Calculated properties

According to PBE+D3(BJ), a Sb_Se center in CdI2-type HfSe₂ (on 1 of 18 sublattice sites) (remark: doubtful) has a M_tot per cell of 0.240 Bohr magnetons and a largest local magnetic moment (spin contribution) of 0.036 Bohr magnetons. At the LDA level, the (0001) surface of β-Si3N4 in P63/m (7.3 Å film) shows an ionization energy of 5.91 eV. At the PBE level, the (0 1 0) face of příbramite (CuSbSe₂) in Pnma, no. 62 (slab thickness = 4.0 Å) shows a mean NN distance of 2.412 Å, a slab thickness between the outermost nuclei of 2.570 Å and a minimum interatomic distance of 2.365 Å. According to PBEsol, the (1 1 0) face of B2 MgSc in Pm-3m, no. 221 (slab thickness = 12.6 Å) has a surface energy per unit area of 1.17 J m-2. According to LDA, the (10-10) face of WC in P6₃/mmc, no. 194 (slab thickness = 12.6 Å) has a calculated bandgap of 0.00 eV. When bulk WC (P-6m2) is measured, the band gap is 0 eV (a metal, no gap). According to HSE06@PBE, a free-standing 2D crystal of 2H-WSSe (1 ML) has a calculated minimum direct band gap of 2.346 eV. Experimentally, WSSe (alloy, P63/mmc) has an optical gap of 1.77 eV (1 layer, micro-photoluminescence peak). According to LAK, a Vac_Mo× center in NbMoRu₆ in P4/mmm, no. 123 (biaxial ε_∥ = +2% on (001), 32 atoms/cell) has a mean density of states in a window of roughly ±0.4 eV centred on E_F of 1.127 states/eV per atom. According to PBEsol, the (1 0 0) face of Li₂ScInO₄ in I-4m2, no. 119 (slab thickness = 10.6 Å) has an electron affinity of 2.71 eV.